Zr2WAl [P4/mmm], on the lattice of Ti2WAl
functional: DFT-r2SCAN
K0: 241 GPa

C11H12FIN4O3 [P1], at 2 GPa
functional: r2SCAN+rVV10
hole effective mass (harmonic mean over directions): 1.893 mₑ

Au2V [Cmcm, no. 63]
functional: DFT-PBEsol
longest Au bond length in the first coordination shell: 2.836 Å

Cs2N3I [P4/mbm, no. 127]
functional: rSCAN
theoretical smallest direct gap: 4.619 eV

Hf3B2 [P4/mbm]
functional: optB88-vdW
density of states within about 0.2 eV of the Fermi energy: 0.946 states/eV per atom

LuY2Mg3N3O3 [C2/m, no. 12]
functional: DFT-r2SCAN
isotropic shear modulus μ (Hill approximation): 121.1 GPa
VRH Young's modulus: 290.9 GPa
Poisson's ratio from the Hill-averaged bulk and shear moduli: 0.201
polycrystalline longitudinal sound velocity: 7.504 km s⁻¹
shear sound speed (polycrystalline): 4.591 km s⁻¹

Sc2VPO8 [I-4m2]
functional: HSE06+BSE
binding energy of the lowest zero-momentum exciton: 0.883 eV
first bright exciton energy EX: 3.954 eV
refractive index at 589 nm including excitonic effects: 2.134

CrTaSi3C5 [P3m1, no. 156]
functional: MVS
magnetic moment: 0.24 μB/atom

zirconium disilicide [P6222, no. 180]
functional: DFT-HSE06
V/N: 16.5 Å³/atom
measured: ZrSi2 (Cmcm): volume 16.71 Å³/atom (diffraction)

Y3AsO6 [R-3, no. 148]
functional: MACE-MPA-0 (machine-learned potential)
V/N: 14.8 Å³/atom

Co5NbTi4 [P4/mmm, no. 123], at 8 GPa
functional: DFT-PBEsol
dilatation ΔV/V: -3.498 %

C28H26Sn2 [P-1, no. 2]
functional: rVV10
V/N: 10.3 Å³/atom

ordered Hf0.75Zr0.25O2 [I-42m, no. 121], (001) biaxial strain, ε = -1%
functional: DFT (LDA)
remark: doubtful
hole effective mass (harmonic mean over directions): 1.192 mₑ

Fe4ReV [F-43m, no. 216], (001) biaxial strain, ε = -1%
functional: DFT-r2SCAN
magnetic moment: 1.67 μB/atom

In2Te3 [Fddd]
functional: DFT-r2SCAN
remark: doubtful: it includes the strain energy of another functional's geometry
formation enthalpy: -0.34 eV atom⁻¹
measured: In2Te3 (F-43m): formation enthalpy -191.6 kJ/mol (298.15 K)

Ca3SiO [Pnma]
functional: PBE0
theoretical energy band gap: 1.23 eV
measured: band gap 0.87 eV (powder, diffuse reflectance)